First-principles data

ZrO₂ (space group No. 137), +2% uniaxial strain along [001] by rigid-ion Morse (force field) (remark: doubtful; without LO-TO splitting) => maximum zone-center phonon frequency (no LO-TO splitting) 718 1/cm; vs measured: unstrained ZrO2 (tetragonal, P42/nmc): highest zone-centre phonon = 648 cm⁻¹ (powder, Raman spectroscopy)